Comparing methods with experiment: bulk modulus

gamma-Mg2SiO4. Measurements give 183 GPa (ringwoodite, 300 K, isothermal) and 184 GPa (γ (γ-spinel), adiabatic). Calculations give 184.5 GPa with PBEsol, 161.1 GPa with MACE-MPA-0 (machine-learned potential), 165.8 GPa with PBE, 195 GPa with r2SCAN+rVV10, 199 GPa with AFQMC on the volume (with the RPA's size correction), 192 GPa with r2SCAN+U, 190 GPa with HSE06 and 192 GPa with r2SCAN.

cubic GeV4S8. In the lab it is 105 GPa (give or take 4, at room temperature, by x-ray diffraction under pressure, on a powder). Calculations give 64 GPa with r2SCAN.

hcp Gd (P63/mmc). In the lab it is 38.3 GPa (measurement temperature between 1 and 300 K), 37.9 GPa (CRC handbook value), 38 GPa (ultrasonic wave) and 38.32 GPa (hcp, 293 K). Calculations give 37.2 GPa with PBE+D3, 41.4 GPa with LDA, 34.2 GPa with PBE, 37.7 GPa with PBEsol, 39.7 GPa with HSEsol, 33.3 GPa with BEEF-vdW, 37.6 GPa with vdW-DF-cx and 39.6 GPa with PBE0.

CuWO4 (P-1). In the lab it is 139 GPa. Calculations give 84 GPa with r2SCAN.

claudetite (As2O3) (P21/c). Measurements give 15.4 GPa (fitted together with its high-pressure forms, by compression) and 21 GPa (synchrotron powder diffraction in helium to 30 GPa). Calculations give 20 GPa with r2SCAN+D4 and 22 GPa with r2SCAN+rVV10.

CeNi (Cmcm). In the lab it is 25 GPa (295 K, powder X-ray diffraction under pressure) and 22 GPa (powder, 298 K, X-ray diffraction in a diamond anvil cell). Calculations give 55 GPa with r2SCAN and 66.21 GPa with PBEsol.

orthorhombic perovskite BaTiO3. In the lab it is 116 GPa (orthorhombic perovskite, 225 K, high-pressure neutron powder diffraction). Calculations give 111 GPa with r2SCAN.

γ-Si3N4 (Fd-3m). Measurements give 303.4 GPa (cubic spinel (gamma), ceramic, Brillouin scattering) and 290 GPa (γ, spinel, equation of state). Calculations give 325 GPa with r2SCAN+rVV10, 308.6 GPa with PBEsol, 311.6 GPa with PET-OMAD-S (machine-learned potential), 282.9 GPa with vdW-DF-cx, 305.3 GPa with LDA, 293 GPa with PBE, 302.2 GPa with PET-OMat-S (machine-learned potential) and 322 GPa with r2SCAN.

tetragonal InTe (I4/mcm). Measurements give 28.7 GPa (high-pressure diffraction). Calculations give 26.08 GPa with PBEsol, 25 GPa with r2SCAN+rVV10, 23 GPa with r2SCAN and 19.6 GPa with PBE.

X2-Lu2SiO5 (C2/c). In the lab it is 113 GPa (polycrystal, 295 K, impulse excitation) and 135 GPa. Calculations give 102 GPa with r2SCAN+rVV10 and 110 GPa with r2SCAN.

rock-salt RbH (Fm-3m). In the lab it is 10 GPa (powder, high-pressure X-ray diffraction). Calculations give 11.4 GPa with PBE, 10.48 GPa with WC, 12 GPa with r2SCAN, 16.9 GPa with MACE-MPA-0 (machine-learned potential), 14.3 GPa with PBEsol+D3(BJ), 11.03 GPa with PET-OMat-S (machine-learned potential), 14.85 GPa with LDA and 12.45 GPa with PBEsol.

Al5O6(BO3) (Cmc21). In the lab it is 148 GPa (ceramic, 99% dense). Calculations give 174 GPa with r2SCAN and 176 GPa with r2SCAN+rVV10.